Computed values

Formula  Space group  Case  Method  Calculated energy band gap [eV]  experimental value
IrSn4  Ccce  (010) surface, 5.7 Å film  hybrid DFT (HSE06)  0.00  bulk IrSn4 (I41/acd): band gap 0 eV (a metal, no gap)
B2 Ba1 Na2 O6 Sr1  Cm, #8  -  QSGW  7.58  -